First-principles data

Cu2MgSiSeS3 in Cm, S vacancy, site 2a at 0.89 0 0.73 by r2SCAN with HSE06 band edges (remark: further charges may be stable) -> (0/2+) level relative to the valence band maximum 0.58 eV, (0/2+) level's depth below the conduction band minimum 2.11 eV, (2-/0) level relative to the valence band maximum 2.23 eV, (2-/0) level's depth below the conduction band minimum 0.45 eV
chalcopyrite CdSiAs2 in No. 122, Co_Cd defect by r2SCAN with HSE06 band edges -> emission FWHM at 300 K for hole capture in charge state -1 0.23 eV
alpha-TeO2, H_i defect by hybrid DFT (HSE06) -> (-/+) level relative to the valence band maximum 3.04 eV, (-/+) level's depth below the conduction band minimum 1.12 eV
2H-Si, Sb_Si defect, in the growth regime where the defect forms most readily by r2SCAN with HSE06 band edges -> defect formation energy at mid-gap 0.90 eV
orthorhombic PdBa2F6 in No. 64 by DFT (r2SCAN) -> volume 18.2 Å3/atom; vs observed: volume 18.02 Å³/atom (diffraction)
rhombohedral AlZnSbTe in No. 160, In_Zn defect, in the growth regime where the defect forms most readily by r2SCAN+rVV10 with HSE06 band edges -> defect formation energy at mid-gap 0.57 eV
La2S3 in Pnma, interstitial S by DD-RSH-CAM -> (0/2+) level relative to the valence band maximum 0.85 eV, (0/2+) level's depth below the conduction band minimum 1.06 eV, (2-/0) level relative to the valence band maximum 1.89 eV, (2-/0) level's depth below the conduction band minimum 0.03 eV
low quartz (SiO2), Sn_Si-C_Si associate by hybrid DFT (HSE06) (remark: the host may rearrange around C_Si–Sn_Si(-2); some electrons of C_Si(-2) may be the host's own; the host may rearrange around C_Si(-2)) -> E_bind (positive means attraction) for Fermi energy at the conduction band edge 2.52 eV